Task: estimate the HSE06+D3 result for La2GeBr2 in P-3m1.
Answer: computed smallest direct gap 0.865 eV and direction-averaged hole mass mh (harmonic mean) 0.789 mₑ

Q: What does DFT (PBEsol) give for silver lithium iridium hydride (AgLi2IrH6) in P-3m1?
A: The bulk modulus is 37 GPa.

Q: What does DFT (PBEsol) give for nickel monoxide in Cmce (same cell size and shape as CuO)?
A: The density of states N(E) averaged over approximately EF ± 0.4 eV is 1.109 states/eV per atom, the near-EF spin polarization is -41.60 % and the highest spin magnetic moment among all atomic sites is 1.062 μB.
In experiments on unstrained NiO (Fm-3m), the ordered moment is 2 μB (for Ni, bulk).

Task: estimate the MACE-MPA-0 (machine-learned potential) result for intermetallic Fe5PtCoNi3 in P4mm (+0.8% (001) biaxial strain).
Answer: volume per atom 12.2 Å^3/atom

Task: estimate the HSE06+D3(BJ) result for C22H4F8O2 in P-1 (at a pressure of 6 GPa).
Answer: computed smallest direct gap 2.442 eV

Task: estimate the PET-OMat-S (machine-learned potential) result for TiNiPb in Cmcm.
Answer: G_VRH 41.60 GPa, E_Hill 111.3 GPa, maximum zone-centre vibrational frequency of the computational cell 230.2 cm⁻¹, Voigt-Reuss-Hill Poisson ratio ν_VRH 0.338, vL (polycrystal) 4.064 km/s and transverse elastic wave velocity in the polycrystal 2.013 km/s

Task: estimate the r2SCAN meta-GGA result for Mg3P2O8 in Cmce (+2% (001) biaxial strain, out-of-plane dimension fixed) (remark: doubtful).
Answer: direction-averaged hole mass mh (harmonic mean) 2.530 mₑ

Q: What does r2SCAN+rVV10 give for InGa2N2Sb in P3m1?
A: The density of states N(E) averaged over approximately EF ± 0.2 eV is 0.175 states/eV per atom.

Task: estimate the r2SCAN meta-GGA result for titanium manganese cadmium carbide (Ti2MnCdC) in P4/mmm (remark: doubtful: a missing or small moment may come from starting with too little spin, or none).
Answer: ΔHf -0.27 eV/atom

Q: What does r2SCAN+D3(BJ) give for C6H11NSe5 in P1 (at a pressure of 8 GPa)?
A: The direction-averaged hole mass mh (harmonic mean) is 1.102 mₑ.

Q: What does r2SCAN meta-GGA give for Cu2ZnSiS4 in Pmn21 (+4.5% uniaxial strain along [010])?
A: The volume per atom is 18.2 Å^3/atom.
When unstrained Cu2ZnSiS4 (Pmn21) is measured, the volume is 18.26 Å³/atom (296 K, diffraction).

Q: What does DFT-LDA give for molybdenum diselenide in C2/m (+2.25% (100) biaxial strain)?
A: The strain energy is 11.27 meV per atom and the average in-plane stress (tensile positive) is 3.964 GPa.

Task: estimate the PBEsol+SOC result for intermetallic VIr4Ni3 in I4/mmm.
Answer: density of states N(E) averaged over approximately EF ± 0.2 eV 1.151 states/eV per atom

Task: estimate the r2SCAN+D3(BJ) result for ordered Hf0.8Zr0.2S2 in C2/m.
Answer: direction-averaged hole mass mh (harmonic mean) 0.784 mₑ

Task: estimate the OFR2 result for Ca2PdCuP2 in P-6m2 (-1% biaxial strain in the (0001) plane).
Answer: density of states N(E) averaged over approximately EF ± 0.2 eV 0.204 states/eV per atom, strain energy 3.282 meV per atom and average in-plane stress (tensile positive) -2.663 GPa

Q: What does PET-OMat-S (machine-learned potential) give for intermetallic Nb2MnCu9 in P4/mmm (remark: not the ground state)?
A: The G_VRH is 21.21 GPa, the E_Hill is 60.56 GPa, the elastic stiffness coefficient c11 is 143.7 GPa, the elastic stiffness coefficient c12 is 136.5 GPa, the elastic stiffness coefficient c13 is 134.3 GPa and the elastic stiffness coefficient c33 is 157.6 GPa.

Q: What does HSE06+D3 give for ordered ZrS0.2Se1.8 in P3m1?
A: The computed band-gap energy is 0.99 eV.

Task: estimate the PET-MAD-S 1.6 (machine-learned potential) result for Ga7AlAs2Sb6 in R3m (remark: without LO-TO splitting).
Answer: highest-frequency Γ mode without LO–TO splitting 363 cm⁻¹

Q: What does rVV10 give for C4Cl4S3 in P-1?
A: The computed band-gap energy is 1.46 eV.

Q: What does HSE03 give for intermetallic FeCo9Ni2 in P3m1?
A: The density of states N(E) averaged over approximately EF ± 0.4 eV is 0.395 states/eV per atom, the near-EF spin polarization is -41.54 % and the highest spin magnetic moment among all atomic sites is 3.147 μB.

Q: What does MGGAC give for intermetallic NbCu3 in Pm-3m (remark: doubtful)?
A: The highest spin magnetic moment among all atomic sites is 0.012 μB.

Q: What does r2SCAN meta-GGA give for magnesium zinc oxide (MgZn5O6) in C222 (+1.6% (010) biaxial strain)?
A: The longest O bond length in the first coordination shell is 1.984 angstrom and the lattice strain Δd/d0 of the (010) planes is -2.534 %.

Task: estimate the DFT (PBEsol) result for Hf3SiO in Cmcm (at a pressure of 3 GPa).
Answer: volume per atom 15.2 Å^3/atom

Task: estimate the DFT (PBE) result for lanthanum nickel silicide (LaNi9Si2) in I4_1/amd.
Answer: highest spin magnetic moment among all atomic sites 0.000 μB

Task: estimate the r2SCAN+D3(BJ) result for K2BiSbO4 in C2.
Answer: direction-averaged hole mass mh (harmonic mean) 1.593 mₑ

Task: estimate the r2SCAN+D4 result for C5H12N2S in P2_1/c (at a pressure of 2 GPa).
Answer: computed smallest direct gap 4.255 eV

Q: What does SevenNet-l3i5 (machine-learned potential) give for intermetallic Ti3TaCo4 in P4/mmm?
A: The volume per atom is 13.4 Å^3/atom.

Task: estimate the r2SCAN-L result for Ag5RhPt2 in P3m1 (remark: doubtful: it includes the strain energy of another functional's geometry).
Answer: ΔHf 0.06 eV/atom

Q: What does HSE06 hybrid DFT give for Bi4S2SeTe3 in Imm2 (remark: doubtful: it includes the strain energy of another functional's geometry)?
A: The ΔHf is 0.01 eV/atom.

Q: What does HSE06 hybrid DFT give for N-niobia (-1.2% (001) biaxial strain)?
A: The CBM effective mass is 0.70 mₑ.
Experimentally, Nb2O5 (α) has an electron mass of 4 m_e (oxygen-deficient, n-type, Seebeck effect).

Task: estimate the EAM (force field) result for iron monoaluminide in Pm-3m (+0.8% (111) biaxial strain).
Answer: volume per atom 13.6 Å^3/atom
In the lab, unstrained FeAl (Pm-3m) shows a volume of 12.32 Å³/atom (diffraction).

Q: What does OFR2 give for ordered Hf1.5Zr0.5C in C2/m?
A: The density of states N(E) averaged over approximately EF ± 0.4 eV is 0.552 states/eV per atom.